First-principles data

rhombohedral niobium tungsten selenide Nb₄WSe₁₀ in R3m, #160 was studied in rVV10, where its density of states within about 0.4 eV of the Fermi energy equals 0.623 states/eV per atom.

monoclinic Ca-Mg-Ga-Sn compound CaMg₅GaSn in C2/c, #15 was studied in PET-MAD-S 1.6 (machine-learned potential), where its atomic volume equals 24 Å³ per atom.

Within HSE06, orthorhombic Al₅As₃Se₃ in Pmm2, #25 is found to have an a-axis lattice constant of 3.947 Å, a b of 11.83 Å, a unit-cell parameter c of 5.670 Å, a calculated density of 3.741 g/cm3, an avg. NN distance rNN of 2.400 Å and a min. As–1NN distance of 2.442 Å.

Within TASK, monoclinic Li₂Sn₃SiTe₆ in C2/m, #12 is found to have a density of states within about 0.4 eV of the Fermi energy of 0.327 states/eV per atom.

triclinic C₂₈H₂₆Pb₂ in P-1, #2 was studied in SevenNet-0+D3(BJ) (machine-learned potential), where its atomic volume equals 11 Å³ per atom.

Within r2SCAN+D3(BJ), C6H14N4O4Se2 in P-1 is found to have a calculated density of 1.911 g/cm3, an avg. NN distance rNN of 1.158 Å, an a-axis lattice constant of 6.010 Å, a b of 7.457 Å, a unit-cell parameter c of 8.504 Å and an average Se-site bond length (first coordination sphere) of 1.867 Å.

Within PBEsol, tetragonal CsRbIrCl₄Br₂ in I-4m2, #119 (under biaxial strain of +1.2% in the (001) plane) (remark: doubtful: the average over energy may be far from the value at the Fermi level itself, and can even change the other way) is found to have a density of states within about 0.2 eV of the Fermi energy of 0.792 states/eV per atom.

Within r2SCAN, cubic Np-Al compound NpAl₃ in Pm-3m, #221 is found to have an atomic volume of 19 Å³ per atom.

monoclinic copper aluminium disulphide (CuAlS₂) in Cm, #8 was studied in CHGNet 0.3.0+D3(BJ) (machine-learned potential), where its ΔE vs. I-42d order equals 46.66 meV per atom.

PbMgSn2SeS3 in Cm (on the lattice of PbCdSn2SeS3) was studied in MGGAC, where its average electron effective mass equals 0.32 m₀.

Within PET-MAD-S 1.6+D3(BJ) (machine-learned potential), tetragonal silver yttrium fluoride AgYF₄ in P4/mmm, #123 is found to have an E_form of -3.4 eV atom⁻¹.

Within PBEsol, tetragonal LaCrCl₂F₄ in I4/mmm, #139 (under biaxial strain of +1% in the (001) plane) is found to have a magnetic moment per atom of 0.4 μB/atom.

Heusler TiFe₂Ga was studied in r2SCAN (remark: doubtful), where its calculated density equals 7.202 g/cm3, its avg. NN distance rNN equals 2.580 Å, its a-axis lattice constant equals 5.958 Å and its average distance from the Fe site to its 8 nearest neighbors equals 2.580 Å. Measurements on TiFe2Ga (Fm-3m) find a = 5.854 Å (diffraction).

tetragonal Co₂VGeSi₂ in P4/mmm, #123 was studied in MACE-MPA-0 (machine-learned potential), where its bulk modulus B0 equals 212 GPa.

Within MS2, hexagonal Ca₃Ag₃SbP₂ in P-6, #174 is found to have an atomic volume of 21 Å³ per atom.

rhombohedral Fe-Pt compound FePt₃ in R-3m, #166 was studied in r2SCAN+rVV10, where its magnetic moment per atom equals 1.0 μB/atom. As measured, FePt3 (disordered, Fm-3m) has a saturation moment per atom of 1 μB (disordered by plastic deformation, 24.9 at.% Fe).